* thulium chromium carbide TmCr$_{4}$C$_{4}$ [P4$_{2}$/n]: PBE formation energy -0.04 eV per atom
* Sn$_{4}$S$_{2}$SeTe [Pm]: LDA formation energy -0.47 eV per atom
* InNdLi₂ [Fm-3m, No. 225]: PBE (remark: not the ground state) formation energy -0.15 eV per atom
* Ni$_{4}$GeSi$_{3}$ [R3]: PBEsol formation energy -0.42 eV per atom
* MnCoNi$_{6}$ intermetallic [P4/mmm]: SevenNet-0 (machine-learned potential) formation energy 0.01 eV per atom
* aluminum indium gallium selenide Al$_{2}$InGaSe$_{6}$ [R3]: WC (remark: doubtful: it includes the strain energy of another functional's geometry) formation energy -0.62 eV per atom
* Fe$_{2}$Co$_{2}$Mn intermetallic [I4mm]: rSCAN (remark: doubtful: it includes the strain energy of another functional's geometry) formation energy 0.54 eV per atom
* strontium hafnium zirconium oxide Sr$_{2}$HfZrO$_{6}$ [Pmm2]: PBEsol formation energy -3.42 eV per atom
* Pt3Ga2Sn2 [Cm]: r²SCAN+rVV10 (remark: doubtful: it includes the strain energy of another functional's geometry) formation energy -0.51 eV per atom
* K$_{6}$NbSbSe$_{8}$ [R3]: PET-MAD-S 1.6 (machine-learned potential) formation energy -1.19 eV per atom
* PbSiGe2 [Cm]: PBE formation energy 0.22 eV per atom
* Th2SbPTe2 [P-4m2]: LAK (remark: doubtful: it includes the strain energy of another functional's geometry) formation energy -1.12 eV per atom
* indium gallium antimonide In$_{3}$Ga$_{4}$Sb$_{7}$ [R3m]: TPSS (remark: doubtful: it includes the strain energy of another functional's geometry) formation energy -0.07 eV per atom
* Sr2RuSnO6 [C2/m]: LDA formation energy -2.41 eV per atom
* MgHgSeTe [Pmm2]: LDA formation energy -0.58 eV per atom
* TiTa$_{2}$C$_{2}$Si [P$\bar{3}$m1]: PBEsol formation energy -0.63 eV per atom
* LaSbIn$_{2}$O$_{6}$ [R32]: PBEsol formation energy -1.87 eV per atom
* rock-salt mercuric telluride: MACE-MPA-0 (machine-learned potential) formation energy -0.04 eV per atom [expt.: HgTe (F-43m): formation enthalpy = -33.9 kJ/mol (298 K)]
* titanium molybdenum selenide TiMoSe$_{4}$ [Imma]: r2SCAN formation energy -0.82 eV per atom
* GeZn$_{2}$O$_{3}$ [P3m1]: MACE-MPA-0 (machine-learned potential) formation energy -1.32 eV per atom
* potassium cadmium trichloride [Pm$\bar{3}$m]: SevenNet-l3i5 (machine-learned potential) formation energy -1.46 eV per atom [expt.: KCdCl3 (Pnma): formation enthalpy = -844.7 kJ/mol (298 K, quoted from Glushko's handbook)]
* Zr$_{2}$N$_{2}$O [P2$_{1}$/m], initialized in the P21/m phase: SevenNet-l3i5 (machine-learned potential) formation energy -1.99 eV per atom
* Sn$_{3}$CGe$_{2}$ [P3m1]: PBEsol formation energy 0.49 eV per atom
* iron indium aluminum boride Fe$_{4}$InAlB$_{4}$ [Cmmm]: LAK (remark: not the ground state; doubtful: it includes the strain energy of another functional's geometry) formation energy 0.05 eV per atom